Within PBEsol, AlIn3AsBi3 [Pmm2, orthorhombic] is found to have a bulk modulus of 41 GPa. LiCaAs [P63/mmc] was studied in WC, where its calculated minimum direct band gap equals 1.301 eV. Al5Ge3 [P1, triclinic] was studied in r2SCAN (remark: doubtful: it relaxed to a cell whose proportions differ from the given one's by over 8%), where its elastic Debye temperature θ_D equals 348.1 K. Sn2ZrTiAs2 [P4mm, tetragonal] (fixed TiZrSn2Sb2 cell) was studied in r2SCAN, where its average nearest-neighbor distance ⟨d_NN⟩ equals 2.808 Å and its avg. NN distance at the As site (5 neighbors) equals 2.900 Å. Within r2SCAN, In2O3 [C2/m] is found to have a calculated band-gap energy of 1.19 eV. Experimentally, In2O3 (Ia-3) has a band gap of 2.95 eV (ceramic, diffuse reflectance). Within PET-OMat-S (machine-learned potential), ZnCdCu2O4 [I-42m, tetragonal] is found to have a bulk modulus of 128 GPa. TiAg3NaS4 [P-43m, cubic] was studied in r2SCAN (remark: doubtful), where its effective mass of electrons equals 1.91 m_e. Within MS0, TlIrBe4 [F-43m, cubic] is found to have an E_f of -0.03 eV atom⁻¹.